DFT results

SiS2-type beryllium bromide, selenium-for-bromine substitution, doped with 12.5% selenium by HSE06@PBE => calculated width of the largest electronic gap close to E_F 3.823 eV, calculated HOMO-LUMO gap 1.946 eV, total magnetic moment per cell 1 Bohr magnetons, maximum spin magnetic moment on a single atom 0.346 Bohr magnetons
rhombohedral NaScS₂ (space group R-3m, No. 166), bromine-for-sulfur substitution, sublattice concentration 1/14 by r2SCAN meta-GGA => calculated width of the largest electronic gap close to E_F 2.248 eV, calculated HOMO-LUMO gap 0.000 eV
monoclinic Ga₂Al₄As₃Sb₃ (space group Pm, No. 6) by TASK => calculated width of the largest electronic gap close to E_F 1.289 eV, calculated HOMO-LUMO gap 1.289 eV
trigonal Sn₃Ge₂Si₇ (space group P3m1, No. 156), neutral tin-on-germanium antisite (next to 4 Si), calculated in a cell of 48 atoms by HISS => calculated width of the largest electronic gap close to E_F 0.956 eV, calculated HOMO-LUMO gap 0.956 eV
monoclinic ScTl₂BiS₄ (space group P2/m, No. 10), phosphorus-for-sulfur substitution (6-fold site), sublattice concentration 1/16 by LAK => calculated width of the largest electronic gap close to E_F 1.173 eV, calculated HOMO-LUMO gap 0.000 eV
NaTlO2 (space group P63/mmc) by r2SCAN+D3(BJ) => calculated width of the largest electronic gap close to E_F 1.026 eV, calculated HOMO-LUMO gap 1.026 eV
Ga4Al2AsSb5 (space group P1) by HISS => calculated width of the largest electronic gap close to E_F 1.482 eV, calculated HOMO-LUMO gap 1.482 eV
Mg2VO3 (space group Immm), N substituting for O (site 2 of 2), 1 in 18 by r2SCANh => calculated width of the largest electronic gap close to E_F 2.391 eV, calculated HOMO-LUMO gap 0.000 eV
monoclinic LaIn₂BiSe₄ (space group P2/m, No. 10) by M06-2X => calculated width of the largest electronic gap close to E_F 2.386 eV, calculated HOMO-LUMO gap 2.386 eV
tetragonal Ca₃AsClBr₂ (space group P4/mmm, No. 123), selenium-for-arsenic substitution, sublattice concentration 1/4 by HSE06 hybrid DFT => calculated width of the largest electronic gap close to E_F 2.718 eV, calculated HOMO-LUMO gap 0.000 eV
stannite Cu2HgGeS4 (space group I-42m), B substituting for Cu, 1 in 8 by PBEsol+D3 => calculated width of the largest electronic gap close to E_F 0.264 eV, calculated HOMO-LUMO gap 0.264 eV [measured: undoped Cu2HgGeS4 (high-temperature orthorhombic, Pmn21): band gap 1.6 eV]
monoclinic ScHf₂NbO₈ (space group C2, No. 5) by DSH => calculated width of the largest electronic gap close to E_F 5.843 eV, calculated HOMO-LUMO gap 5.843 eV
SiS₂ (silicon disulfide), gallium-for-silicon substitution in a sheet, doped with 4.17% gallium by DFT (PBEsol) => calculated width of the largest electronic gap close to E_F 1.160 eV, calculated HOMO-LUMO gap 0.000 eV
rhombohedral Na₃Sn₂F₆Cl (space group R-3c, No. 167), bismuth-for-tin substitution, sublattice concentration 1/4 by r2SCAN meta-GGA (remark: doubtful: the k-mesh, or the interpolation on it, may be too coarse) => calculated width of the largest electronic gap close to E_F 1.106 eV [measured: undoped Na3Sn2F6Cl (R-3c): optical gap 3.88 eV (UV-vis-NIR diffuse reflectance edge)]
H6CdI2C2N2O2 (space group P-1), neutral I vacancy, 30-atom cell by DFT-LDA => calculated width of the largest electronic gap close to E_F 1.335 eV, calculated HOMO-LUMO gap 0.000 eV
tetragonal GdCuOSe (space group P4/nmm, No. 129), iodine-for-selenium substitution, sublattice concentration 1/8 by HSE06 hybrid DFT => calculated width of the largest electronic gap close to E_F 1.558 eV, calculated HOMO-LUMO gap 0.000 eV
monoclinic Ga₃Al₂BAs₆ (space group C2, No. 5) by HSE06 hybrid DFT => calculated width of the largest electronic gap close to E_F 1.898 eV, calculated HOMO-LUMO gap 1.898 eV
Ga2AlTe3 (space group C2/m), neutral Te vacancy (next to 3 Ga), 36-atom cell by v2-sregTM => calculated width of the largest electronic gap close to E_F 0.979 eV, calculated HOMO-LUMO gap 0.979 eV
tetragonal Li₂InAlSe₄ (space group I-42m, No. 121) by HSE06 hybrid DFT => calculated width of the largest electronic gap close to E_F 2.553 eV, calculated HOMO-LUMO gap 2.553 eV
triclinic Rb₆Zn₃PTe₅ (space group P-1, No. 2), dopants close together by HSE06 hybrid DFT => calculated width of the largest electronic gap close to E_F 1.841 eV, calculated HOMO-LUMO gap 1.841 eV, defect–defect interaction energy (negative if attractive) -0.506 eV
monoclinic Ba₃YSb₃ (space group C2/c, No. 15), calcium-for-barium substitution (4-fold site), sublattice concentration 1/12 by B3LYP => calculated width of the largest electronic gap close to E_F 1.339 eV, calculated HOMO-LUMO gap 1.339 eV
In3AlN4 (space group P3m1) by GAM => calculated width of the largest electronic gap close to E_F 0.255 eV, calculated HOMO-LUMO gap 0.255 eV
hexagonal RbKSc₂S₄ (space group P-6m2, No. 187), lutetium-for-scandium substitution, sublattice concentration 1/8 by HISS => calculated width of the largest electronic gap close to E_F 3.364 eV, calculated HOMO-LUMO gap 3.364 eV
monoclinic ZnAl₄O₇ (space group C2/c, No. 15) by M06-SX => calculated width of the largest electronic gap close to E_F 6.279 eV, calculated HOMO-LUMO gap 6.279 eV
hexagonal In₂TeSe (space group P-6m2, No. 187) by M06-2X (remark: doubtful) => calculated width of the largest electronic gap close to E_F 2.741 eV, calculated HOMO-LUMO gap 2.741 eV
hexagonal WSi2 (space group P6222), Pt substituting for W, 1 in 9 by HSE06 hybrid DFT => calculated width of the largest electronic gap close to E_F 0.204 eV, calculated HOMO-LUMO gap 0.204 eV [measured: WSi2 (hexagonal, P6222): band gap 0.4 eV (film, from temperature dependence of resistivity, resistivity versus temperature)]
GeBi2Te4 (space group R-3m), Si substituting for Bi, 1 in 8 by HSE06 hybrid DFT => calculated width of the largest electronic gap close to E_F 0.647 eV, calculated HOMO-LUMO gap 0.000 eV [measured: undoped GeBi2Te4 (R-3m): band gap 0.18 eV]
rhombohedral NaCa₂AgBr₆ (space group R3, No. 146), magnesium-for-calcium substitution (site 1 of 2), sublattice concentration 1/6 by GAM => calculated width of the largest electronic gap close to E_F 3.367 eV, calculated HOMO-LUMO gap 3.367 eV
hexagonal BaMo₆Te₆ (space group P-6, No. 174), neutral tellurium-on-molybdenum antisite (site 1 of 2), calculated in a cell of 26 atoms by HISS => calculated width of the largest electronic gap close to E_F 0.434 eV, calculated HOMO-LUMO gap 0.434 eV
zincblende magnesium telluride by DD-r2SCANH => calculated width of the largest electronic gap close to E_F 4.101 eV, calculated HOMO-LUMO gap 4.101 eV [measured: band gap 3.5 eV (quoted in the Experimental column of Table 1)]
Si (space group P21/m), neutral Si vacancy (site 1 of 9), 36-atom cell by HSE06 hybrid DFT (remark: doubtful: the cell, or its vacuum, may be too small for this result) => calculated width of the largest electronic gap close to E_F 1.301 eV, calculated HOMO-LUMO gap 1.301 eV [measured: undoped Si (diamond cubic, Fd-3m): band gap 1.12 eV (300 K, absorptance spectroscopy with Tauc analysis)]
monoclinic SnGe₇Se₃Te₅ (space group Pm, No. 6), neutral germanium vacancy (site 1 of 7), calculated in a cell of 32 atoms by HSE06 hybrid DFT => calculated width of the largest electronic gap close to E_F 0.531 eV, calculated HOMO-LUMO gap 0.000 eV